| Compound | Symmetry | Case | Theory | Remark | Result | measured |
|---|---|---|---|---|---|---|
| MnTcO4 | I41md | - | r2SCAN+U | - | spin polarisation of a current along its best direction 0.0 %; largest altermagnetic splitting 0.00 eV; mean altermagnetic splitting 0.000 eV; lead of the best altermagnetic order over the best other -109.9 meV per magnetic atom | - |
| silicon diphosphide | P-3m1 | - | r2SCAN+rVV10 | - | volume 15.0 Å³ per atom | SiP2 (Pa-3): volume 15.28 Å³/atom (diffraction) |
| Li10Cu2BN5 | P-3m1 | - | DFT (r2SCAN) | - | density 2.30 g/cm³; energy above competing phases 61 meV/atom; cohesive energy 3.51 eV/atom | - |
| KCuCoSe2 | Cccm | - | r2SCAN+rVV10 | - | volume 21.4 Å³ per atom | - |
| NaCo3Se6 | P-31m | - | DFT-PBEsol | - | theoretical band gap 0.00 eV | - |
| VSBr | Pmmn | - | r2SCAN+rVV10 | - | largest atomic moment 1.78 μB; magnetisation 0.35 T | - |
| Rb2MnCr2Te5 | P3m1 | - | r2SCAN+rVV10 | the magnetic order is undecided | largest atomic moment 4.36 μB; magnetisation 0.42 T; lead of parallel spins over the best other order 0.0 meV per magnetic atom | - |
| LaZnAs2 | P4/nmm | - | DFT (r2SCAN) | - | volume 22.3 Å³ per atom | - |
| barium manganese carbonate | P63/m | - | r2SCAN+rVV10 | - | formation energy -2.12 eV per atom | - |
| ThSiS | P4/nmm | - | DFT-PBE | - | density 7.36 g/cm³; energy above competing phases 10 meV/atom; cohesive energy 5.97 eV/atom; states at Fermi level 0.22 per eV per atom | ThSiS (tetragonal, P4/nmm): density 7.37 g/cm³ (powder, experimental density) |
| BaCuSb2 | I4/mmm | - | DFT-PBE | - | density 6.29 g/cm³; energy above competing phases 52 meV/atom; cohesive energy 3.22 eV/atom; states at Fermi level 0.58 per eV per atom | - |
| Cs2CrZrN4 | I-4 | - | DFT-PBE | - | formation energy -0.66 eV per atom | - |
| Cu2Mg2Se2S | R3m | - | DFT-PBEsol | - | mean linear thermal expansion at 300 K in the full quasi-harmonic approximation by PBEsol 21.9 10⁻⁶/K; share of the other modes' expansion at 300 K that stiffening modes cancel, by PBEsol 0.0 % | - |
| Na2CrS2 | Cmc21 | - | DFT (r2SCAN) | - | formation energy -1.10 eV per atom | - |
| AlCrO2(OH)2 | Pm | - | r2SCAN+U | - | largest atomic moment 2.41 μB; magnetisation 0.00 T; lead of parallel spins over the best other order -27 meV per magnetic atom | - |
| AgInP2Se6 | P-31c | - | hybrid DFT (HSE06) | - | theoretical least direct gap 1.65 eV | - |
| CsAgCl4 | C2/c | - | r2SCAN+rVV10 | - | theoretical least direct gap 1.28 eV | - |
| K2NiF4-type Sr2CoO4 | - | double counting: following, kelvin: 600 | PBEsol+DMFT at 600 K | - | magnetic ions' share of the states at the poorer edge of the gap by DMFT, taken as 0 if there is no gap or a wide band sets it 0.0 % | - |
| K2C7N10 | P1 | - | r2SCAN+rVV10 | - | density 2.16 g/cm³; energy above competing phases 73 meV/atom; cohesive energy 5.58 eV/atom | - |
| zirconium trisulfide | P21/m | - | DFT (r2SCAN) | - | density 3.59 g/cm³; energy above competing phases -74 meV/atom; cohesive energy 5.06 eV/atom | density 3.66 g/cm³ (monoclinic, 298 K) |
| Tl3ZnBr5 | I4/mcm | - | hybrid DFT (HSE06) | - | theoretical band gap 3.69 eV | - |
| bismuth tellurobromide | Pnma | - | r2SCAN+rVV10 | - | density 6.87 g/cm³; energy above competing phases 28 meV/atom; cohesive energy 2.70 eV/atom | BiTeBr (P3m1): density 6.65 g/cm³ (experimental density) |
| GdMoC2 | P63/mmc | - | DFT (r2SCAN) | - | theoretical band gap 0.00 eV | - |
| TlAgS | Pnma | - | r2SCAN+rVV10 | - | density 8.58 g/cm³; energy above competing phases 3 meV/atom; cohesive energy 3.14 eV/atom | - |
| Na2Ag2GeO4 | Pban | - | hybrid DFT (HSE06) | - | theoretical band gap 2.10 eV | - |
| BaSrF4 | P4/mmm | - | DFT (r2SCAN) | - | volume 17.9 Å³ per atom | - |
| NaCa3OsO6 | R-3c | - | DFT (r2SCAN) | - | magnetic moment 0.00 μB per atom | - |
| LaPd2Al3 | P6/mmm | - | DFT-PBEsol | - | density 6.57 g/cm³; states at Fermi level 0.46 per eV per atom | - |
| lithium vanadyl arsenate | Cmme | - | r2SCAN+U | - | density 3.73 g/cm³; energy above competing phases 45 meV/atom | - |
| TlBa2RuO6 | C2/m | - | DFT (r2SCAN) | - | volume 14.5 Å³ per atom | - |
| double perovskite Ca2MnReO6 | P21/c | - | DFT (r2SCAN) | - | shear modulus 63 GPa; Young's modulus 162 GPa | - |
| NaMnCrF6 | R3 | - | DFT-PBE | - | theoretical least direct gap 1.79 eV | - |